First-principles data

Formula & Symmetry & Case & experiment & Functional & Remark & Result \\
\hline
Mg2SeTe & R3m & - & - & DFT (r2SCAN) & - & electron effective mass 0.22 mₑ \\
TiNi & P4/mmm & - & TiNi (P21/m): volume 13.70 Å³/atom (diffraction) & DFT (LDA) & - & atomic volume 12.5 Å³/atom \\
Sc2Te3 & C2/c & +3% biaxial strain in the (001) plane & - & DFT (PBEsol) & doubtful & lattice constant a 10.02 Å \\
Al3AsSb2 & P3m1 & +3% equibiaxial strain in (11-20), other strain components zero & - & DFT (PBEsol) & doubtful: it includes the strain energy of another functional's geometry & energy difference ΔE with respect to the unstrained lattice 38.20 meV per atom \\